Simulation summary

C15 Os2Th, substitutional Y on the Th site, 12.5% Y-doped by DFT (r2SCAN) → density of states within about 0.4 eV of the Fermi level 0.877 states/eV per atom
Cu4Al7NiO16 (space group Cmm2), close pair by hybrid DFT (HSE06) (remark: doubtful) → net spin moment of the cell 6 μB, largest spin moment on one atom 0.834 μB
AuMn4N2Ni (space group P-6m2, hexagonal) by DFT (r2SCAN) (remark: doubtful) → elastic constant C44 93.65 GPa, Poisson's ratio (Hill average) 0.199, longitudinal speed of sound in a polycrystal 5.308 km/s, transverse speed of sound in a polycrystal 3.253 km/s, elastic Debye temperature 475.3 K
CaIn12La3 (space group P4/mmm, tetragonal) by DFT (PBEsol) → density of states within about 0.4 eV of the Fermi level 0.505 states/eV per atom
GeHgS, (11-20)-cut slab, with a thickness of about 9 Å by hybrid DFT (HSE06) → calculated smallest direct gap 1.305 eV
BiCuSeTe (space group R-3m, rhombohedral) by r²SCAN+rVV10 (remark: doubtful: it includes the strain energy of another functional's geometry) → formation energy -0.21 eV per atom
At2Cd (space group R-3m, rhombohedral) by DFT (LDA) → bulk modulus 20 GPa
Hf4PSi (space group P4/mcc, tetragonal) by BLYP (remark: doubtful: it includes the strain energy of another functional's geometry) → formation energy -0.68 eV per atom
CN5NbTi5 (space group P3m1, trigonal), neutral C-on-N antisite defect (site 5 of 5), supercell of 48 atoms by DFT (r2SCAN) → density of states within about 0.4 eV of the Fermi level 0.353 states/eV per atom
CrNTi (space group P4/nmm, tetragonal) by DFT (PBEsol) → bulk modulus 278 GPa
low-temperature orthorhombic CNNa (space group Pmmn, orthorhombic), (001) surface, slab thickness = 19.4 Å by PET-MAD-S 1.6 (machine-learned potential) → surface energy 0.52 J/m²
Ga2O4Zn (space group I41/amd, tetragonal), substitutional Ag on the Ga site, 1 out of 8 by hybrid DFT (HSE06) (remark: doubtful) → calculated widest gap near the Fermi level 1.483 eV
BiInS3 (space group Pnma, orthorhombic), (001) surface, slab thickness = 13.0 Å by DFT (PBEsol) → calculated smallest direct gap 1.689 eV; vs experimental value: BiInS3 (Pnma): band gap 1.3 eV (film, 500 nm, optical absorption)
Cd5HgSe6 (space group P31m) by PET-OMAD-S+D3(BJ) (machine-learned potential) → shear modulus (Hill average) 12.55 GPa, Young's modulus (Hill average) 35.03 GPa, energy of mixing from CdSe and HgSe in the P63mc structure 2.290 meV/atom, Poisson's ratio (Hill average) 0.396, longitudinal speed of sound in a polycrystal 3.411 km/s, transverse speed of sound in a polycrystal 1.416 km/s
KCuSiC (space group P4mm) by MS2 (remark: doubtful: it includes the strain energy of another functional's geometry) → energy of mixing from KCuC2 and KCuSi2 in the P4/mmm structure 241.4 meV/atom
Co2YZn (space group R3m, rhombohedral) by DFT (LDA) → calculated band gap 0.00 eV
Co2NiPd3 (space group Cm, monoclinic), substitutional Cu on the Ni site, 1 out of 6 by DFT (r2SCAN) (remark: doubtful: the cells may differ in a second way, such as a distortion that only some of them made, so their differences needn't come from the stated change) → lattice constant a 13.47 Å, lattice constant b 2.691 Å, lattice constant c 4.614 Å, mean distance from the doped site to its 12 nearest neighbours 2.642 Å, change in volume per atom 0.556 %
Pd4S (space group P-421c, tetragonal) by hybrid DFT (HSE06) → density of states within about 0.4 eV of the Fermi level 0.374 states/eV per atom
Ba2MgO6Te (space group Fm-3m, cubic) by r²SCAN+D3(BJ)+SOC → calculated widest gap near the Fermi level 2.993 eV, calculated gap between filled and empty levels 2.993 eV
Mo3Nb2W2 (space group C2/m, monoclinic), (100) surface, slab thickness = 9.9 Å by vdW-DF-cx → density of states within about 0.2 eV of the Fermi level 0.855 states/eV per atom
Cs2InCrI2Cl4 (space group I4/mmm) by DFT (r2SCAN) (remark: doubtful) → electron effective mass 0.22 electron masses
Au3Ag2Sn2 (space group C2/m), (110) surface, 7.6 Å film by TASK (remark: doubtful: the cells may differ in a second way, such as a distortion that only some of them made, so their differences needn't come from the stated change) → work function 4.17 eV
TiNiSi-type LaPdSn, (001) surface, slab thickness = 11.9 Å by hybrid DFT (HSE06) → work function 2.97 eV
Al2GaInO6 (space group C2/c, monoclinic), (001) surface, slab thickness = 10.4 Å by DFT (LDA) → electron affinity 5.66 eV